{"compound": "PbMn4O7(SeO3)", "space_group": "P1", "method": "r2SCAN+U+rVV10", "volume [Å³/atom]": 13.0}
{"compound": "SrV2O(PO4)2", "space_group": "Pnma", "method": "r2SCAN+U", "volume [Å³/atom]": 12.6, "observed": "volume 12.43 Å³/atom (diffraction)"}
{"compound": "IrIn31Sb32", "space_group": "Cm", "method": "r²SCAN", "volume [Å³/atom]": 35.0}
{"compound": "HfTiC", "space_group": "F-43m", "method": "r²SCAN", "volume [Å³/atom]": 15.0}
{"compound": "NiAlTe2", "space_group": "P-3m1", "method": "r2SCAN+rVV10", "volume [Å³/atom]": 25.8}
{"compound": "YHf2Ta6N10", "space_group": "Pm", "method": "PBEsol", "volume [Å³/atom]": 11.6}
{"compound": "NiZr2Te4", "space_group": "P-1", "method": "r²SCAN", "volume [Å³/atom]": 29.7}
{"compound": "MgNiInRhO6", "space_group": "R3", "method": "r²SCAN", "volume [Å³/atom]": 10.6}
{"compound": "AgHg2InTe4", "space_group": "I-42m", "method": "HSE06+D3", "volume [Å³/atom]": 32.9}
{"compound": "ScNbO4", "space_group": "C2/m", "method": "PBEsol", "volume [Å³/atom]": 13.6}
{"compound": "Hg3Zn2Be5Te10", "space_group": "C222", "method": "r²SCAN", "volume [Å³/atom]": 27.1}
{"compound": "UO2(SO4)", "space_group": "P2_1/c", "method": "r2SCAN+rVV10", "volume [Å³/atom]": 14.7, "observed": "volume 15.08 Å³/atom (diffraction)"}
{"compound": "SrLa6Al2ThN6", "space_group": "Amm2", "method": "r²SCAN", "volume [Å³/atom]": 20.9}
{"compound": "Ca2GaPN4", "space_group": "I-4", "method": "r²SCAN", "volume [Å³/atom]": 12.4}
{"compound": "HfTi3N4", "space_group": "Pm-3m", "method": "r²SCAN", "volume [Å³/atom]": 10.1}
{"compound": "delafossite YCuO2", "space_group": "R-3m", "method": "optB86b-vdW", "volume [Å³/atom]": 15.3}
{"compound": "KNaPbPt2Ir4B7N7Te12", "space_group": "P3", "method": "r2SCAN+rVV10", "volume [Å³/atom]": 21.6}
{"compound": "Rb4Nb9O16", "space_group": "Fmm2", "method": "r²SCAN", "volume [Å³/atom]": 14.1}
{"compound": "Mg4CdS5", "space_group": "I4/m", "method": "HSE06+D3", "volume [Å³/atom]": 17.3}
{"compound": "Al3NbO4(PO4)2", "space_group": "P2/c", "system": "ISPIN = 1", "method": "r²SCAN", "volume [Å³/atom]": 13.8}
{"compound": "LiGdCu8Mg2Si4Te4Se12", "space_group": "Pm", "method": "HSEsol", "volume [Å³/atom]": 22.7}
{"compound": "Y3Zr2Sn2Ge", "space_group": "Cmcm", "method": "r²SCAN", "volume [Å³/atom]": 24.8}
{"compound": "PdSi4Se8", "space_group": "P-4", "method": "r2SCAN+rVV10", "volume [Å³/atom]": 23.9}
{"compound": "Hf9C4N6", "space_group": "C2/c", "method": "r²SCAN", "volume [Å³/atom]": 12.5}